Simulation summary

r²SCAN predicts that α-quartz GeO2 [P3221] (remark: doubtful: it includes the strain energy of another functional's geometry) has a formation energy of -1.72 eV per atom. Experiment gives it a formation enthalpy of -1.9 eV/atom (298 K, thermochemical tables).
TPSS gives NbMoSSe3 [P3m1] (remark: doubtful) a density of states within about 0.4 eV of the Fermi level of 0.413 states/eV per atom.
non-SCC DFTB (tight binding) gives the (11-20) surface of SiC [P3m1] (6.2 Å film) a surface energy of 2.47 J/m². Experimentally, SiC (hexagonal, P63mc) has a mean surface energy of 3 J/m².
PBE gives LiNbO3-type zinc metatitanate [R3c] a volume of 10.6 Å³ per atom.
PBE+D4 gives H(i)^{×} in epsilon-indium monoselenide (-2% biaxial (0001) strain, 32-atom supercell, In-rich conditions) (remark: doubtful: it includes the strain energy of another functional's geometry) a formation energy of 1.48 eV.
PBE predicts that the (001) surface of IrO2 [P42/mnm] (4.8 Å film) has a density of states within about 0.2 eV of the Fermi level of 1.080 states/eV per atom.
PET-OMAD-S (machine-learned potential) gives the (10-10) face of zirconium titanium nitride (ZrTi2N3) [P-3m1] (film thickness 5.3 Å) a surface energy of 3.03 J/m².
SevenNet-0 (machine-learned potential) predicts that Pt6Si2Ge [P-6] has a volume of 15.3 Å³ per atom.